Calculated properties

spinel CdCr2O4 (space group Fd-3m) by PBEsol, harmonic, on the crystal relaxed again in that (remark: without LO-TO splitting) => top optical phonon 667 cm⁻¹ [measured: highest zone-centre phonon = 647 cm⁻¹ (cubic spinel, single crystal, 290 K, Raman scattering)]